First-principles data

With HSE, we obtain for LuPdAl (space group Pnma) a density of states within about 0.4 eV of the Fermi level of 0.346 states/eV per atom.
Calculations on K2NiF4-type Ca2GeO4 (space group I4/mmm) (+0.75% biaxial strain in the (100) plane) with LDA yield a hole mass (harmonic mean over directions) of 1.234 m_e.
Calculations on Hf5In3 (space group Cmmm, no. 65) with PET-OMAD-S (machine-learned potential) yield an energy of formation of -0.17 eV per atom.
Calculations on wurtzite CdO (space group P63mc) with HSE yield a calculated smallest direct gap of 0.879 eV. In the lab, CdO (Fm-3m) shows a smallest direct gap of 2.29 eV (polycrystal, optical, degenerate n-type, annealed at 1000 C, Burstein-shifted, photocurrent spectroscopy).
With B3PW91, we obtain for Mg8TiSi3Se16 (space group Pm, no. 6) a calculated smallest direct gap of 3.142 eV.
With r2SCAN+D3(BJ), we obtain for Ti4GeSSe9 (space group Cm, no. 8) a density of 5.090 g/cm³, a mean distance to the nearest neighbour of 2.509 Å, a lattice constant a of 22.09 Å, a lattice constant b of 3.515 Å, a lattice constant c of 8.676 Å and a β of the conventional cell of 102.8 °.
With LDA+SOC, we obtain for Ni3AuAl2 (space group P6/mmm, no. 191) (at the lattice parameters of Ni3AuIn2) (remark: doubtful) a density of states within about 0.2 eV of the Fermi level of 0.821 states/eV per atom and a largest spin moment on one atom of 0.000 μB.
With PBEsol+DMFT, we obtain for LiVPtZn (space group F-43m, no. 216) a largest lasting moment of a d shell in the paramagnet of 0.194 μB, a largest instantaneous moment of a d shell of 2.097 μB and a mass enhancement of the quasiparticles of 1.306.
Calculations on a sheet of WReSeS3 with TASK (remark: doubtful) yield a work function of 4.03 eV.
Calculations on LaMgBi2 (space group I4/mmm, no. 139) with HISS (remark: doubtful) yield a density of states within about 0.2 eV of the Fermi level of 0.357 states/eV per atom.
With r²SCAN, we obtain for K2SrPbSi2O7 (space group P3, no. 143) a mean electron mass of 3.52 electron masses.
Calculations on W6Ni7 (space group R-3m, no. 166) (ε_biax = +1% in the (0001) plane) with MEAM (force field) yield a volume of 12.5 Å³ per atom.
Calculations on NiAuAl4 (space group P3m1, no. 156) with GGA-PBEsol yield a reflectance at 589 nm of 72.08 %, a refractive index at 589 nm of 2.534, an extinction coefficient at 589 nm of 4.880, a refractive index at 193 nm of 0.720 and an extinction coefficient at 193 nm of 2.047.
With GGA-PBEsol, we obtain for Mg2ZrTaN4 (space group Cmmm, no. 65) a density of states within about 0.4 eV of the Fermi level of 0.115 states/eV per atom and an energy relative to the P2/m order of -18.58 meV/atom.
With GGA-PBEsol, we obtain for Sc5PtAg4 (space group P4/mmm, no. 123) a volume of 18.9 Å³ per atom.
With r2SCAN+D3(BJ), we obtain for SbB2NAs2 (space group Imm2, no. 44) (pressurized to 3 GPa) a volume of 14.6 Å³ per atom.
With rev-vdW-DF2, we obtain for cubic nitrogen(IV) oxide (space group Im-3, no. 204) a mean electron mass of 4.34 electron masses.
With HSE06+D3(BJ), we obtain for C6H8N2O2Se (space group P21/c, no. 14) (at the lattice parameters of C6H8N2O2S) (remark: doubtful) a hole mass (harmonic mean over directions) of 4.140 m_e.
Calculations on MnZn12 (space group Im-3) with HSE12s yield a net moment of 0.31 μB per atom.
Calculations on Ti12CO3N2 (space group Cmm2, no. 35) (pressurized to 5 GPa) with r2SCAN+rVV10 yield a density of states within about 0.4 eV of the Fermi level of 0.495 states/eV per atom.
With SevenNet-l3i5 (machine-learned potential), we obtain for SnSe2 (space group P63/mmc) (remark: doubtful: it includes the strain energy of another functional's geometry) an energy relative to the I4/mcm structure of 103.0 meV/atom.
Calculations on GeSe2 (germanium(IV) selenide) (space group I-42d, no. 122) (pressurized to 4 GPa) with mBJ yield a mean electron mass of 0.46 electron masses.
With HSE, we obtain for Ag2TeS (space group Cmc21, no. 36) (remark: doubtful: it includes the strain energy of another functional's geometry) an energy of formation of -0.05 eV per atom.
With TPSS, we obtain for InTaO4 (space group Cmcm) a mean electron mass of 0.59 electron masses.
Calculations on TaNbNi (space group Fmmm, no. 69) with SevenNet-l3i5 (machine-learned potential) yield a volume of 15.8 Å³ per atom.
Calculations on rosiaite-type NiSb2O6 (space group P-31m) with revTPSS yield a largest spin moment on one atom of 1.677 μB. Experimentally, NiSb2O6 (P42/mnm) has an ordered moment of 1.6 μB (for Ni, 1.5 K, neutron powder diffraction).
Calculations on La2S2Te (space group I4/mmm) with HSE yield a calculated band gap of 1.87 eV.
Calculations on Mg3TaAu4 (space group P4/mmm, no. 123) (at the lattice parameters of Mg3HfAu4) with GGA-PBEsol yield a density of states within about 0.2 eV of the Fermi level of 0.451 states/eV per atom, a shear modulus (Hill average) of 36.68 GPa, a Young's modulus (Hill average) of 97.42 GPa, an elastic constant C11 of 113.8 GPa, an elastic constant C12 of 81.82 GPa and an elastic constant C13 of 84.62 GPa.
With SOGGA11, we obtain for tetragonal calcium titanium oxide (+1.5% axial strain along [110] at fixed cross-section) a calculated band gap of 2.23 eV. As measured, unstrained CaTiO3 (Pnma) has a band gap of 3.62 eV.
With HSE, we obtain for CeCuHf2N4 (space group Cmcm, no. 63) (biaxially strained by +2.4% in the (001) plane, cell otherwise fixed) a calculated band gap of 0.00 eV.
With HSE, we obtain for Ir3CuAl4 (space group P2/m, no. 10) a calculated band gap of 0.00 eV.
With r²SCAN, we obtain for TiZnSn (space group P63/mmc, no. 194) a density of states within about 0.2 eV of the Fermi level of 0.629 states/eV per atom, a spin polarisation near the Fermi level of 38.84 % and a largest spin moment on one atom of 0.930 μB.